DFT results

DFT-PBE run on SnSiO4 (P2), -4.5% uniaxial strain along [010] (remark: doubtful) finished: reciprocal of the direction-averaged inverse hole effective mass = 6.497 m_0
PET-OMat-S (machine-learned potential) run on cubic Mg (No. 225) finished: polycrystalline shear modulus in the Voigt-Reuss-Hill approximation = 12.10 GPa, Hill Young's modulus EH = 31.65 GPa, ΔE (vs. P63/mmc phase) = 5.82 meV/atom, VRH Poisson's ratio = 0.308, aggregate compressional wave velocity VP = 4.972 km/s, S-wave velocity of the polycrystalline material = 2.617 km/s [measured: Mg (P63/mmc): shear modulus 17 GPa (298 K, annealed), Young's modulus 44 GPa (tensile), Poisson's ratio 0.29 (polycrystal, 295 K), longitudinal speed of sound 5.78 km/s (polycrystal, 293 K), transverse speed of sound 3170 m/s]
DFT-r2SCAN run on tetragonal ZnBaAsF (No. 129), -0.8% uniaxial deformation along [100] finished: E_strain = 0.404 meV/atom, σ (uniaxial, tension positive) = -0.763 GPa
revPBE run on hexagonal SiO2 (No. 180) (remark: doubtful) finished: reciprocal of the direction-averaged inverse hole effective mass = 3.140 m_0
rSCAN run on tetragonal MoOF2 (No. 123), at p = 3 GPa finished: electronic DOS in a window of about ±0.2 eV centered on the Fermi energy = 0.682 states/eV per atom, average band velocity magnitude at EF = 4.087 10⁵ m/s
DFT-PBE run on monoclinic scandium gallium aluminum nitride ScGaAl2N4 (No. 6) finished: CBM effective mass = 0.27 m_0
DFT-PBEsol run on half-Heusler ErNiSb (F-43m), -2.25% biaxial strain in the (001) plane, other dimensions held finished: mean nearest-neighbor separation = 2.669 Å, min. Er–1NN distance = 2.669 Å, distance from erbium to the furthest atom in its first coordination sphere = 2.669 Å
DFT-PBEsol run on Ta2InC (P63/mmc) (remark: doubtful: it includes the strain energy of another functional's geometry) finished: E_f = -0.5 eV/atom
DFT-PBE run on cubic yttrium titanium nitride Y3TiN4 (No. 221) finished: density = 5.708 g/cm3, mean nearest-neighbor separation = 2.380 Å, length of lattice vector a = 4.759 Å, average nearest-neighbor distance at the 6-coordinate Y site = 2.380 Å
DFT-PBE run on pyrite-type MgTe2 finished: VRH Poisson's ratio = 0.258, aggregate compressional wave velocity VP = 3.601 km/s, S-wave velocity of the polycrystalline material = 2.055 km/s, θD from the mean sound velocity = 219.1 K
SCAN run on orthorhombic titanium vanadium oxide TiVO4 (No. 31) finished: electronic DOS in a window of about ±0.4 eV centered on the Fermi energy = 0.273 states/eV per atom, spin polarisation of the electronic states near the Fermi level = 99.64 %, maximum site-projected spin moment = 1.074 μ_B
DFT-PBE run on cubic BiZrBaNaO6 (No. 216) finished: atomic volume = 15 Å3/atom